{"formula": "orthorhombic ordered Cd2Mg0.5Hg0.5BeTe4", "sg": "Imm2", "case": "under +2.4% shear between [001] and [010]", "xc": "HSE06", "calculated band gap [eV]": 1.68}
{"formula": "rhombohedral calcium fluosilicate (CaSiF6)", "sg": "R-3", "case": "uniaxially strained by +2% along [0001]", "xc": "HSE06", "calculated band gap [eV]": 9.74}
{"formula": "tetragonal Ti3Ru2Cu", "sg": "I4/mmm", "case": "ordered, space group I4/mmm, 67% unlike pairs", "xc": "WC", "calculated band gap [eV]": 0.00}
{"formula": "TiNb5Ga2C2", "sg": "Amm2", "xc": "HSE06", "calculated band gap [eV]": 0.00}
{"formula": "tetragonal molybdenum mononitride (MoN)", "sg": "I4/mmm", "case": "fixed CrN cell", "expt.": "unstrained MoN (hexagonal, ordered, P63mc): band gap 0 eV (a metal, no gap)", "xc": "HSE06", "calculated band gap [eV]": 0.00}
{"formula": "tetragonal TiLi", "sg": "P4/nmm", "xc": "PBEsol+DMFT", "calculated band gap [eV]": 0.00}
{"formula": "In3Al2P2N2As", "sg": "Pm", "xc": "vdW-DF-C09", "calculated band gap [eV]": 0.00}
{"formula": "tetragonal FeCo4Sn5", "sg": "P4/mmm", "xc": "PBEsol+DMFT", "calculated band gap [eV]": 0.00}
{"formula": "cubic neon (Ne)", "sg": "Fm-3m", "expt.": "Ne (Fm-3m): band gap 21.58 eV (at an unstated temperature, by optical transmission, on a film)", "xc": "MN15-L", "calculated band gap [eV]": 10.66}
{"formula": "rhombohedral ZnGa2GeO6", "sg": "R3", "case": "fixed ZnIn2GeO6 cell", "xc": "WC", "calculated band gap [eV]": 1.28}
{"formula": "orthorhombic Li8SnPbO8", "sg": "Amm2", "case": "fixed Li8SnGeO8 cell", "xc": "DD-RSH-CAM", "calculated band gap [eV]": 5.40}
{"formula": "monoclinic scandium trichloride (ScCl3)", "sg": "P21/c", "case": "at p = 8 GPa", "xc": "HSE06+D3(BJ)", "calculated band gap [eV]": 3.96}
{"formula": "orthorhombic TaNb2Si6", "sg": "I212121", "case": "ordered, space group I212121, 67% unlike pairs", "xc": "r2SCAN+rVV10", "calculated band gap [eV]": 0.00}
{"formula": "triclinic In4Ta2O11", "sg": "P-1", "case": "fixed Bi4Ta2O11 cell", "xc": "M05", "calculated band gap [eV]": 3.82}
{"formula": "monoclinic Mg2ZnGeO4", "sg": "C2/m", "xc": "HSE06", "calculated band gap [eV]": 3.01}
{"formula": "rhombohedral Be3CdHg3S7", "sg": "R3m", "case": "+1% axial strain along [0001] at fixed cross-section", "xc": "r²SCAN", "calculated band gap [eV]": 0.53}
{"formula": "Mo2Re2S3Te5", "sg": "P3m1", "case": "at 1 GPa", "xc": "HSE03", "calculated band gap [eV]": 0.00}
{"formula": "trigonal Co2NiCu3", "sg": "P3m1", "xc": "PBEsol+DMFT", "calculated band gap [eV]": 0.00}
{"formula": "urea phase I (CH4N2O)", "case": "at p = 2 GPa", "expt.": "CH4N2O (P-421m) at ambient pressure: optical gap 6.18 eV (optical data)", "xc": "HSE06+D3", "calculated band gap [eV]": 6.84}
{"formula": "monoclinic zirconium orthogermanate (ZrGeO4)", "sg": "Cm", "case": "fixed TiGeO4 cell", "xc": "GW (G0W0 from PBEsol)", "calculated band gap [eV]": 5.48}
{"formula": "monoclinic In2AlPAs2", "sg": "Pm", "case": "uniaxially strained by +1% along [001]", "xc": "HSE06", "calculated band gap [eV]": 1.02}
{"formula": "rhombohedral Pb3ZnSe2Te2", "sg": "R-3m", "xc": "r²SCAN", "calculated band gap [eV]": 0.24}
{"formula": "monoclinic LaAuTe2", "sg": "Pc", "xc": "HSE06", "calculated band gap [eV]": 1.96}
{"formula": "monoclinic Sn2Sb2O7", "sg": "C2/m", "xc": "LAK", "calculated band gap [eV]": 0.00}